Compound  Symmetry  System  experimental value  Method  Remark  Result
rock-salt ZnS  Fm-3m  -  -  DFT-PBEsol  -  energy difference ΔE with respect to the P63mc phase 268.7 meV per atom
GaAl3B4N8  Pmm2, No. 25  -  -  DFT (LDA)  -  calculated minimum vertical band gap 2.362 eV
1T-HfS2  P-3m1  -1.5% biaxial strain in the (0001) plane, other dimensions held  unstrained HfS2 (CdI2 type, P-3m1): electronic permittivity 6.2 (in the basal plane, 298 K, infrared reflectance); unstrained HfS2 (P-3m1): refractive index 2.49  PBE+D3(BJ)  -  softest optical mode frequency at q = 0 (negative if unstable) 154.3 1/cm; average high-frequency dielectric constant 9.666; directionally averaged long-wavelength refractive index 3.109
CaCu2O4  I4_1/a, No. 88  (001)-plane biaxial strain: -1.5%  -  DFT-r2SCAN  -  me* 2.53 m0
GeSn2N4  P2_1/m, No. 11  at 5 GPa  -  DFT-PBEsol  -  calculated minimum vertical band gap 0.761 eV
MoVTe2Se2  P3m1, No. 156  +1.5% biaxial (0001) strain at constant perpendicular cell length  -  rev-vdW-DF2  -  density of electronic states g(E) within roughly 0.2 eV on either side of the Fermi level 0.293 states/eV per atom; spin polarization near the Fermi level -43.92 %; highest spin magnetic moment among all atomic sites 0.803 Bohr magnetons; E_strain 5.181 meV per atom; mean in-plane stress (negative in compression) 2.371 GPa
rutile GeO2  P42/mnm  on the lattice of VO2  unstrained GeO2 (rutile, P42/mnm): band gap 4.68 eV (10 K, optical absorption)  DFT-r2SCAN  -  calculated electronic band gap 2.23 eV
zinc-blende CdO  -  (110)-plane biaxial strain: +2%  unstrained CdO (Fm-3m): volume 12.95 Å³/atom (diffraction)  DFT (LDA)  -  volume per atom 16.0 Å³ per atom
2H-ScCuO2  P63/mmc  -  ScCuO2 (phase not stated): optical gap 3.3 eV  HSE06+D3(BJ)-ATM  -  calculated electronic band gap 3.78 eV
GeSi3O8  C2/m  +1% biaxial strain in the (100) plane  -  DFT-PBEsol  without LO-TO splitting  ω_max(Γ) 886 1/cm
CaCo2ZrO6  R32, No. 155  -  -  MACE-MPA-0 (machine-learned potential)  -  softest optical mode frequency at q = 0 (negative if unstable) -223.1 1/cm
B2AlN3  P3m1, No. 156  -  -  DFT (LDA)  -  calculated electronic band gap 3.10 eV
NiCu  Pm-3m, No. 221  -  -  DFT (LDA)  -  volume per atom 10.4 Å³ per atom
cubic PbF2  -  -  volume 17.38 Å³/atom (diffraction)  SCAN  -  volume per atom 16.7 Å³ per atom
GeTiO4  P-42_1m, No. 113  +1.6% biaxial (001) strain at constant perpendicular cell length  -  rigid-ion Morse (force field)  -  E_strain 8.286 meV per atom; mean in-plane stress (negative in compression) 7.939 GPa
Sc2TaNbO8  P2, No. 3  -  -  DFT-HSE06  -  calculated electronic band gap 5.24 eV
BaZnGeSb2  P-6m2  -  -  DFT-PBEsol  -  density of electronic states g(E) within roughly 0.2 eV on either side of the Fermi level 0.182 states/eV per atom
MgO  Fm-3m  -  band gap 7.8 eV  PBE0@PBE  -  calculated electronic band gap 7.20 eV
GeS  P6_3/mmc, No. 194  -  GeS (Pnma): formation enthalpy -69 kJ/mol (298 K)  DFT-PBEsol  doubtful: it includes the strain energy of another functional's geometry  heat of formation -0.20 eV per atom
ScInN2  P4/mmm, No. 123  ε_[110] = +3.6%, uniaxial  -  DFT-PBE  without LO-TO splitting  ω_max(Γ) 509 1/cm
FeI2  P-3m1  +2% uniaxial strain along [11-20], other dimensions held  -  DFT (LDA)  -  magnetic moment per atom 0.00 Bohr magnetons per atom
MgPbZr2S6  Pmm2, No. 25  (100)-plane biaxial strain: +0.5%  -  DFT-PBEsol  -  E_strain 0.295 meV per atom; mean in-plane stress (negative in compression) 0.353 GPa
NiCo2S4  Fd-3m, No. 227  -  -  DFT-PBEsol  -  volume per atom 13.9 Å³ per atom
SiGe2N4  P2_1/m, No. 11  -  -  DFT-HSE06  -  calculated minimum vertical band gap 4.577 eV